Calculated properties

[PBEsol] ZrN in Fm-3m, in the TiN lattice: density of states within about 0.2 eV of the Fermi energy = 0.252 states/eV per atom, average electron speed at the Fermi level = 12.46 10⁵ m/s, VRH shear modulus G = 258.8 GPa, VRH-averaged elastic modulus E = 687.8 GPa, c11 = 1517 GPa, c12 = 245.1 GPa; vs lab value: unstrained ZrN (cubic, Fm-3m): Young's modulus 500 GPa; unstrained ZrN (rock salt, Fm-3m): shear modulus 153 GPa (average shear modulus)
[SevenNet-l3i5 (machine-learned potential)] CuAl2Se4 in Fd-3m: average volume per atom = 21.0 A^3/atom
[PET-OMAD-S (machine-learned potential)] SnZrGe2 in P3m1: VRH shear modulus G = 9.52 GPa, VRH-averaged elastic modulus E = 27.29 GPa, c11 = 62.56 GPa, c12 = 57.61 GPa, c13 = 68.40 GPa, c33 = 183.8 GPa
[PET-OMat-S (machine-learned potential)] Bh CoPt in P-6m2: VRH shear modulus G = 91.35 GPa, VRH-averaged elastic modulus E = 239.0 GPa, c11 = 351.9 GPa, c12 = 144.3 GPa, c13 = 137.3 GPa, c33 = 329.9 GPa; vs lab value: CoPt (phase not stated): Young's modulus 196.13 GPa (tempered after quenching, partly ordered)
[PBEsol] TaPO5 in C2/c: me* = 0.83 m₀
[rVV10] Sc2Ge2Se2S3 in P3m1, ε_biax = -0.5% in the (0001) plane: average volume per atom = 22.4 A^3/atom
[PBE+D3(BJ)] Sb8Te9 in R-3m: calculated bandgap energy = 0.00 eV
[PET-OMat-S+D3(BJ) (machine-learned potential)] Al5Sb4Bi in R3m (remark: without LO-TO splitting): top zone-centre optical mode = 328 1/cm
[PBEsol] Sr2TiRuO6 in I4/m (remark: doubtful: the run may have ended in a false, metastable or unconverged electronic or spin state): density of states within about 0.2 eV of the Fermi energy = 0.547 states/eV per atom, maximum local spin moment = 0.016 μ_B
[PBEsol] AgNi2Al in F-43m, at 3 GPa: density of states within about 0.2 eV of the Fermi energy = 0.558 states/eV per atom, average electron speed at the Fermi level = 5.745 10⁵ m/s
[r2SCAN] Cu2InAlO4 in C2/m, -1% biaxial strain in the (001) plane: calculated smallest valence-to-conduction band gap at the same k-point = 1.570 eV
[PBE] Mg2Cd2HgSe5 in P3m1, ε_biax = -1.5% in the (11-20) plane: average volume per atom = 28.5 A^3/atom
[rigid-ion Morse (force field)] MgZn4O5 in R3m: c44 = 31.42 GPa
[PBE] La2RuAlO6 in I4/m, ε_biax = -0.5% in the (001) plane: net magnetic moment μ = 0.10 Bohr magnetons per atom
[PBE] wurtzite CdS in P63mc, ε_biax = +1.5% in the (0001) plane: average volume per atom = 26.6 A^3/atom; vs lab value: unstrained CdS (P63mc): volume 25.12 Å³/atom (diffraction)
[PET-OMat-S (machine-learned potential)] FeTeSe in Pmn21, +0.75% uniaxial strain parallel to [010]: lowest Γ-point phonon frequency excluding acoustic modes (imaginary reported as negative) = 112.9 1/cm
[r2SCAN] W2Mo2SeTe7 in Pm, under +6.75% shear between [010] and [001]: calculated bandgap energy = 0.00 eV
[r²SCAN0] AgScSb2O7 in I-4m2, 2.5 GPa: calculated smallest valence-to-conduction band gap at the same k-point = 1.808 eV
[PBEsol] LiFe6Ge3Si in R3m, -3.6% uniaxial strain parallel to [0001] (remark: doubtful: it includes the strain energy of another functional's geometry): strain energy = -0.482 meV per atom
[PBEsol] chalcopyrite CuGaSe2, ε_biax = -1.6% in the (001) plane: average volume per atom = 21.4 A^3/atom; vs lab value: unstrained CuGaSe2 (I-42d): volume 21.76 Å³/atom (293 K, diffraction)
[HSE06@PBE] WMoSSe3 in P3m1: calculated bandgap energy = 1.29 eV
[TPSS] MgSO4 in I-4 (remark: doubtful): directional harmonic mean hole mass ⟨1/mh*⟩⁻¹ = 7.694 m₀
[PBE] EuRu2GaAs in I4mm, ε_biax = +1.5% in the (001) plane: net magnetic moment μ = 1.37 Bohr magnetons per atom
[MACE-MPA-0 (machine-learned potential)] β-NaFeO2-type MgSiN2, under +3.6% shear between [001] and [010]: strain energy = 5.086 meV per atom, shear stress component = 4.173 GPa